Simulation summary

| Formula | Symmetry | System | Method | Volume [A^3/atom] | experiment |
|---|---|---|---|---|---|
| YSn3 | P4/mmm | - | DFT-LDA | 24.3 | - |
| tetragonal Ru3CoNiAl5 | P4mm | pressurized to 12 GPa | HSE06 hybrid DFT | 11.9 | - |
| hexagonal zirconium ruthenium phosphide | - | - | r2SCAN meta-GGA | 15.2 | - |
| tetragonal CePtPO | P4/nmm | pressurized to 8 GPa | SevenNet-0 (machine-learned potential) | 15.8 | - |
| hexagonal Ni3CuInBi | P-6m2 | - | DFT-LDA | 14.2 | - |
| Ag9Al5Zn | R3 | - | PET-OMAD-S (machine-learned potential) | 17.5 | - |
| Ga3Al2P4As | R3m | +0.5% biaxial strain in the (0001) plane | DFT (PBEsol) | 20.9 | - |
| Pb3STe2 | Immm | +3% biaxial strain in the (010) plane | DFT (PBEsol) | 32.5 | - |
| tetragonal PtNi4Al5 | P4/m | under biaxial strain of -3% in the (001) plane | r2SCAN meta-GGA | 12.2 | - |
| tetragonal carbon dioxide (CO2) | P42/mnm | pressurized to 1.5 GPa | HSE06+D3 | 13.2 | CO2 (Pa-3) at ambient pressure: volume = 14.82 Å³/atom (150 K, diffraction) |
| hexagonal gallium oxide (Ga2O3) | P63/mmc | - | AM05 | 10.4 | Ga2O3 (C2/m): volume = 10.44 Å³/atom (273 K, diffraction) |
| triclinic C13H17Cl2N5O2Pt | P-1 | - | rVV10 | 10.5 | volume = 11.02 Å³/atom (301 K, diffraction) |